DFT (PBE) gives InAl$_{5}$ [No. 10] (on the lattice of CdAl5) an average nearest-neighbor distance of 2.829 angstrom and a ⟨d⟩ from the In site to its 12 NNs of 2.974 angstrom.

DFT (PBEsol) predicts that LiCo4PBi2 [P4/mmm] (remark: doubtful) has a magnetic moment of 0.04 μ_B/atom.

DFT (PBE) gives CrMnSb$_{2}$ [No. 164] a mean atomic volume of 20.0 Å^3/atom.

PET-OMat-S (machine-learned potential) predicts that FeSb [No. 63] has a mean atomic volume of 17.5 Å^3/atom.

HSE06@PBE predicts that Bi$_{2}$Te$_{3}$ [No. 166] has a calculated minimum direct band gap of 0.532 eV. In experiments on it, the smallest direct gap is 0.18 eV.

DFT (PBEsol) gives CaCd2PSb [P3m1] a C$_{44}$ of 23.90 GPa.

PBE+D4 predicts that MgCdZn$_{2}$O$_{4}$ [No. 38] has an average electron effective mass of 0.17 m_0.

PET-OMAD-S (machine-learned potential) gives HfTiWN3 [P3m1] a mean atomic volume of 10.2 Å^3/atom.

DFT-LDA predicts that ordered Sb$_{2}$Se$_{1.5}$Te$_{1.5}$ [No. 6] (-2% uniaxial strain along [100]) has a mean atomic volume of 29.4 Å^3/atom.

DFT (PBEsol) gives Au [Fm-3m] a bulk modulus B of 177 GPa. As measured, it has a bulk modulus of 166 GPa (approximate).

revPBE gives CaZn2Sb2 [I4/mmm] (at 4 GPa) a calculated band gap of 0.00 eV. As measured, CaZn2Sb2 (P-3m1) at ambient pressure has a band gap of 0.26 eV (polycrystal, thermal gap from the Seebeck maximum).

MACE-MPA-0 (machine-learned potential) predicts that Al$_{2}$PN [No. 115] (remark: without LO-TO splitting) has a top zone-centre optical mode of 532 cm^-1.

DFT (PBEsol) predicts that ordered Sc$_{0.625}$Al$_{0.375}$N [No. 166] (-4.5% uniaxial strain along [1-100], other dimensions held) has an energy difference ΔE with respect to the unstrained lattice of 32.20 meV atom⁻¹ and an axial stress under uniaxial loading (tensile positive) of -23.31 GPa.

optB88-vdW gives HfZrCN [No. 156] (+2.4% uniaxial strain along [1-100]) a N(E) within ~0.2 eV of E$_{F}$ of 0.321 states/eV per atom, an average band velocity magnitude at E$_{F}$ of 5.036 10⁵ m/s, an energy difference ΔE with respect to the unstrained lattice of 8.708 meV atom⁻¹ and an axial stress under uniaxial loading (tensile positive) of 9.385 GPa.

MACE-MPA-0 (machine-learned potential) predicts that MnFePtNi [No. 99] has a formation energy of -0.14 eV per atom.

PET-MAD-S 1.6 (machine-learned potential) predicts that As$_{2}$Sb$_{2}$SeTe$_{5}$ [No. 6] has a lowest optical-branch frequency at the BZ center (negative for an imaginary mode) of -35.58 cm^-1.

DFT (PBEsol) gives PbGe$_{3}$ [No. 187] (remark: doubtful: differences from other cells or methods may come from unequal k-meshes, smearings or other settings; without LO-TO splitting) a top zone-centre optical mode of 263 cm^-1.

DFT (PBEsol) gives CsCl-type BeCo a magnetic moment of 0.17 μ_B/atom.

GFN1-xTB (tight binding) gives SnGe [F-43m] (remark: without LO-TO splitting) a top zone-centre optical mode of 229 cm^-1.

DFT-LDA predicts that 1T-TiSe$_{2}$ has a N(E) within ~0.2 eV of E$_{F}$ of 0.329 states/eV per atom and an average band velocity magnitude at E$_{F}$ of 4.258 10⁵ m/s.

rev-vdW-DF2 gives WCr$_{3}$O$_{12}$ [No. 6] (+3.6% biaxial strain in the (001) plane, other dimensions held) an average nearest-neighbor distance of 1.697 angstrom, a d$_{min}$(Cr–first shell) of 1.576 angstrom and a longest Cr–neighbour distance in the first coordination sphere of 1.589 angstrom.

PBE+D3(BJ) predicts that ordered MoSe$_{1.5}$Te$_{0.5}$ [No. 156] (-0.75% uniaxial strain along [0001]) has a calculated minimum direct band gap of 1.108 eV. In experiments on MoSe1.5Te0.5 (alloy, P63/mmc), the optical gap is 1.42 eV (1 layer, photoluminescence peak).

DFT (PBEsol) predicts that CdAl$_{4}$As$_{4}$S [No. 160] has a mean atomic volume of 23.2 Å^3/atom.

Stillinger-Weber (force field) gives CdHgSTe [No. 160] (+3% biaxial strain in the (0001) plane) a mean atomic volume of 30.2 Å^3/atom.

optB88-vdW gives a sheet of InSbSeTe2 (on the lattice of BiSbSeTe2) a calculated band gap of 0.62 eV.

PET-OMat-S+D3(BJ) (machine-learned potential) gives Cu$_{2}$Ga$_{2}$S$_{3}$Se [No. 7] a mean atomic volume of 19.2 Å^3/atom.

DFT (PBE) predicts that L21 MnNi$_{2}$Ge (at 5 GPa) has a mean atomic volume of 11.9 Å^3/atom.

DFT (PBE) predicts that ZrMoN$_{2}$ [No. 187] (+1.5% biaxial strain in the (0001) plane) has a mean atomic volume of 11.5 Å^3/atom.

DFT-LDA predicts that beta-InSe has a lowest optical-branch frequency at the BZ center (negative for an imaginary mode) of 17.53 cm^-1.

MACE-MPA-0 (machine-learned potential) gives MgAg$_{2}$SiO$_{4}$ [No. 82] a C$_{11}$ of 79.43 GPa, a C$_{12}$ of 122.2 GPa, a C$_{13}$ of 80.14 GPa, a C$_{33}$ of 107.3 GPa and a C$_{44}$ of 9.86 GPa.

GFN1-xTB (tight binding) gives Ti$_{4}$HfCN$_{4}$ [No. 160] (-1.5% biaxial strain in the (0001) plane) a mean atomic volume of 9.4 Å^3/atom.

DFT (PBE) predicts that HfSi$_{4}$Ge$_{5}$ [No. 119] has a N(E) within ~0.2 eV of E$_{F}$ of 0.230 states/eV per atom.